Calculated properties

Calculations on CaGeF$_{6}$ [Fm-3m] with DFT-PBEsol yield a calculated minimum direct band gap of 6.286 eV.
Calculations on SnSi5 [C2/m] with ωB97X yield a calculated minimum direct band gap of 5.630 eV.
Calculations on Sr$_{2}$TiGeO$_{6}$ [Fm-3m] with HISS yield a calculated minimum direct band gap of 5.292 eV, a G$_{VRH}$ of 136.9 GPa, a Hill-averaged Young's modulus of 338.3 GPa, an isotropic Poisson ratio (VRH) of 0.236, a polycrystalline longitudinal elastic wave velocity v$_{l}$ of 8.248 km s⁻¹ and a shear sound speed (polycrystalline) of 4.850 km s⁻¹.
With rev-vdW-DF2, we obtain for orthorhombic S1 Se1 Te1 Zn3 [Imm2, No. 44] a calculated minimum direct band gap of 0.843 eV.
Calculations on YAgO$_{2}$ [C2/m] with SCAN+rVV10 yield a calculated minimum direct band gap of 3.409 eV.
Calculations on MgCdHgZnSe$_{4}$ [Pm] with evGW0@r2SCAN yield a calculated minimum direct band gap of 1.750 eV.
With DFT (LDA), we obtain for SrMg2Sb2 [P-3m1] a calculated minimum direct band gap of 1.522 eV.
Calculations on Pb3SSeTe [P3m1] with DFT-HSE06 yield a calculated minimum direct band gap of 0.859 eV.
Calculations on CdMg$_{4}$Se$_{4}$Te [Imm2] with DFT-r2SCAN yield a calculated minimum direct band gap of 2.093 eV.
With DFT-PBEsol, we obtain for TeS [P1] (-2% biaxial strain in the (001) plane) a calculated minimum direct band gap of 0.505 eV.
Calculations on BaS$_{2}$ [Immm] with PBEsol+D3(BJ) yield a calculated minimum direct band gap of 1.195 eV.
Calculations on SbTeS$_{2}$ [P1] (on the lattice of AsTeS2) with DFT (LDA) yield a calculated minimum direct band gap of 0.393 eV.
Calculations on Au2SiTe3 [Cmc21] with rVV10 yield a calculated minimum direct band gap of 0.794 eV.
Calculations on Sn4Zn2S3Se3 [P3m1] with DFT-HSE06 yield a calculated minimum direct band gap of 1.174 eV and a direction-averaged hole mass m$_{h}$ (harmonic mean) of 0.384 m_e.
Calculations on chalcopyrite AgAlS$_{2}$ (-2% uniaxial strain along [001]) with DD-PBE0 yield a calculated minimum direct band gap of 3.420 eV. When unstrained AgAlS2 (I-42d) is measured, the band gap is 3.13 eV (single crystal, room-temperature gap).
Calculations on Bi$_{2}$Se$_{3}$ [P2$_{1}$/m] with HISS yield a calculated minimum direct band gap of 1.655 eV. When Bi2Se3 (trigonal layered, R-3m) is measured, the band gap is 0.2 eV (optical measurement).